When ordered W0.25Mo0.75 (0001) (R-3m, #166) (5.5 Å thick film) is calculated with LDA, the density of states within about 0.2 eV of the Fermi energy is 1.129 states/eV per atom.

We ran revTPSS on SnOS (P2_13, #198) and found that its computed energy band gap is 0.34 eV.

When MoReS4 (Pmma) is calculated with PBE+D3(BJ), the volume is 17.0 Å3/atom.

When TaNbMoCo9 (R3m) is calculated with PBE, the density of states within about 0.4 eV of the Fermi energy is 0.957 states/eV per atom.

When NaSbSeTe (11-20) (R3m, #160) (6.3 Å thick film) is calculated with SCAN, the E_vac − E_CBM is 4.00 eV.

When an isolated sheet of BiAsSe2Te (R3m, #160) (number of layers: 3) is calculated with LDA (remark: doubtful), the E_vac − E_CBM is 5.42 eV.

When LiBO2 (010) (P2_1/c, #14) (8.7 Å thick film) is calculated with PBEsol, the ionization energy is 6.41 eV.

We ran PBEsol on NaNbO3 (R3c, #161) and found that its static εr is 52.5. Experimentally, NaNbO3 (perovskite, Pbcm) has a static permittivity of 350.

When Ni3Ga (111) (Pm-3m, #221) (6.2 Å thick film) is calculated with PBE, the surface formation energy is 1.59 J/m2.

When MgSiN2 (P3m1, #156) is calculated with HSE06@PBE, the computed lowest direct band-gap energy E_dir is 3.007 eV. Experiment gives MgSiN2 (Pna21) a smallest direct gap of 6.35 eV (film, optical transmittance).

When MoB4 (110) (Immm, #71) (15.2 Å thick film) is calculated with PBEsol, the mean nearest-neighbour (NN) spacing is 1.839 angstrom, the slab thickness between the outermost nuclei is 13.23 angstrom and the minimum interatomic distance is 1.675 angstrom.

We ran PBE on Zn5In (R32, #155) (remark: doubtful) and found that its density of states within about 0.4 eV of the Fermi energy is 0.253 states/eV per atom.

We ran LAK on TaGeSi (Cm, #8) (remark: doubtful: it includes the strain energy of another functional's geometry) and found that its ΔEf is -0.14 eV atom⁻¹.

When Fe2Ni3 (Immm) is calculated with r2SCAN, the density of states within about 0.4 eV of the Fermi energy is 0.726 states/eV per atom, the spin polarisation near the Fermi level is -61.67 % and the maximum local spin moment is 2.997 μ_B.

When MgCdZn4O6 (P1) is calculated with r2SCAN, the computed largest Eg near the Fermi energy is 1.244 eV and the computed ε(lowest unoccupied) − ε(highest occupied) is 1.244 eV.

We ran PBEsol on Fe3WCo2Ni2 (Cmm2, #35) and found that its density ρ is 11.01 g/cm³, its mean nearest-neighbour (NN) spacing is 2.454 angstrom, its a is 5.003 angstrom, its lattice parameter b is 7.065 angstrom, its length of lattice vector c is 5.008 angstrom and its mean bond length at the W site for 12-fold coordination is 2.511 angstrom.